r²SCAN predicts that a Cl_Se center (6-fold site) in Gd4 O4 Se4 Ti1 (space group C2/m, No. 12) (25% Cl substitution) has a computed maximum bandgap in the neighbourhood of the Fermi energy of 0.762 eV and a computed HOMO-LUMO gap of 0.473 eV. Experimentally, undoped Gd4 O4 Se4 Ti1 (C2/m) has a band gap of 0.38 eV (polycrystal, transport gap).
PBE predicts that a Sn_Al center (site 1 of 3) in ordered Ga0.5Al1.5BAs3 (space group Cm, No. 8) (substitution level 1/9) has a computed maximum bandgap in the neighbourhood of the Fermi energy of 0.571 eV and a computed HOMO-LUMO gap of 0.000 eV.
r²SCAN gives a neutral Si vacancy in willemite-II Si3N4 (space group I-43d) (28-atom cell) a computed maximum bandgap in the neighbourhood of the Fermi energy of 3.245 eV and a computed HOMO-LUMO gap of 0.504 eV. In the lab, undoped Si3N4 (amorphous) shows a band gap of 4.8 eV (photoelectron spectroscopy).
PBEsol predicts that an Al_Zn center in rocksalt ZnO (space group Fm-3m, No. 225) (substitution level 1/16) has a computed maximum bandgap in the neighbourhood of the Fermi energy of 0.710 eV and a computed HOMO-LUMO gap of 0.000 eV. In experiments on undoped ZnO (P63mc), the band gap is 3.2 eV (bulk).
PBE predicts that a v_O× center (4-fold site) in ordered Zr0.75Ti0.25O2 (space group I-42m, No. 121) (24-atom supercell) has a computed maximum bandgap in the neighbourhood of the Fermi energy of 2.483 eV and a computed HOMO-LUMO gap of 0.627 eV.
HSE06@PBE gives a Se_Hg× center in ordered Mg0.5Hg0.5Se (space group P3m1, No. 156) (36-atom supercell) (remark: doubtful) a computed maximum bandgap in the neighbourhood of the Fermi energy of 1.462 eV.
HSE06+D3(BJ) predicts that In3Ga4AlP8 (space group Pm) has a computed maximum bandgap in the neighbourhood of the Fermi energy of 1.871 eV and a computed HOMO-LUMO gap of 1.871 eV.
LDA gives Ruddlesden-Popper Ba2ZrO4 (space group I4/mmm, No. 139) a computed maximum bandgap in the neighbourhood of the Fermi energy of 2.990 eV and a computed HOMO-LUMO gap of 2.990 eV.
HSE06@PBE predicts that Ge substituting for Al (site 1 of 2) in ZnAl2S4 (space group I-4) (10% Ge) has a computed maximum bandgap in the neighbourhood of the Fermi energy of 2.175 eV, a computed HOMO-LUMO gap of 0.737 eV, a total magnetization of the cell of 0.999 μB and a maximum site-projected spin moment of 0.147 μB. Experimentally, undoped ZnAl2S4 (spinel, Fd-3m) has a band gap of 3.42 eV.
HSE06@PBE gives a Sb_Sn center in ordered Sn0.5Ge0.25Si0.25O2 (space group C2, No. 5) (substitution level 1/4) a computed maximum bandgap in the neighbourhood of the Fermi energy of 2.095 eV, a computed HOMO-LUMO gap of 1.295 eV, a total magnetization of the cell of 1 μB and a maximum site-projected spin moment of 0.191 μB.
PBEsol gives Al1 C2 V1 (space group R3m, No. 160) a computed maximum bandgap in the neighbourhood of the Fermi energy of 0.844 eV and a computed HOMO-LUMO gap of 0.844 eV.
LAK predicts that rhombohedral BiFeO3 has a computed maximum bandgap in the neighbourhood of the Fermi energy of 2.161 eV and a computed HOMO-LUMO gap of 2.161 eV.
MS2 predicts that a Zn_Ga center (site 3 of 5) in Al1 Ga5 N6 (space group Cm, No. 8) (20% Zn substitution) has a computed maximum bandgap in the neighbourhood of the Fermi energy of 1.817 eV and a computed HOMO-LUMO gap of 0.000 eV.
HSE06@PBE predicts that a Na_K center in Br3 Cl3 Cs1 K1 Pt1 (space group R3m, No. 160) (substitution level 1/4) has a computed maximum bandgap in the neighbourhood of the Fermi energy of 2.693 eV and a computed HOMO-LUMO gap of 2.693 eV.
optB88-vdW predicts that a Hg_Na center (site 3 of 3) in Bi1 Na3 O4 (space group P2/c, No. 13) (substitution level 1/12) (remark: doubtful) has a computed maximum bandgap in the neighbourhood of the Fermi energy of 0.474 eV. When undoped Bi1 Na3 O4 (monoclinic, P2/c) is measured, the band gap is 2.61 eV (powder).
r²SCAN predicts that Ta substituting for Hf (site 2 of 2) in Hf2GeSiO8 (space group C2) (1 in 4) has a computed maximum bandgap in the neighbourhood of the Fermi energy of 3.523 eV and a computed HOMO-LUMO gap of 1.126 eV.
PBE0 gives an O_F center in fluorite CaF2 (substitution level 1/16) (remark: doubtful: the cells may differ in a second way, such as a distortion that only some of them made, so their differences needn't come from the stated change) a computed maximum bandgap in the neighbourhood of the Fermi energy of 6.534 eV and a computed HOMO-LUMO gap of 0.000 eV. In experiments on undoped CaF2 (fluorite, Fm-3m), the band gap is 12.2 eV (low temperature).
PBE gives an Al_Si center (site 2 of 2) in ordered Ge0.25Si0.75O2 (space group Cmmm, No. 65) (substitution level 1/6) a computed maximum bandgap in the neighbourhood of the Fermi energy of 3.548 eV and a computed HOMO-LUMO gap of 0.000 eV.
r²SCAN gives a neutral As-on-P antisite in GaAlPAs (space group Pmm2) (32-atom cell) a computed maximum bandgap in the neighbourhood of the Fermi energy of 1.551 eV and a computed HOMO-LUMO gap of 1.551 eV.
MS2 predicts that Cs3 F2 H1 (space group Immm, No. 71) has a computed maximum bandgap in the neighbourhood of the Fermi energy of 3.701 eV and a computed HOMO-LUMO gap of 3.701 eV.
PBE0 predicts that a neutral Si interstitial in Mg2SnSiN4 (space group I-4) (32-atom cell) has a computed maximum bandgap in the neighbourhood of the Fermi energy of 2.423 eV and a computed HOMO-LUMO gap of 2.423 eV.
PBEsol gives MgZnSn2O6 (space group R3) a computed maximum bandgap in the neighbourhood of the Fermi energy of 1.748 eV and a computed HOMO-LUMO gap of 1.748 eV.
HSE06 predicts that Li substituting for C in a sheet of C (3.12% Li) has a computed maximum bandgap in the neighbourhood of the Fermi energy of 0.699 eV, a computed HOMO-LUMO gap of 0.699 eV, a total magnetization of the cell of 3 μB and a maximum site-projected spin moment of 0.464 μB.
HSE06@PBE predicts that ordered CdSe0.5Te0.5 (space group R3m, No. 160) has a computed maximum bandgap in the neighbourhood of the Fermi energy of 0.841 eV and a computed HOMO-LUMO gap of 0.841 eV.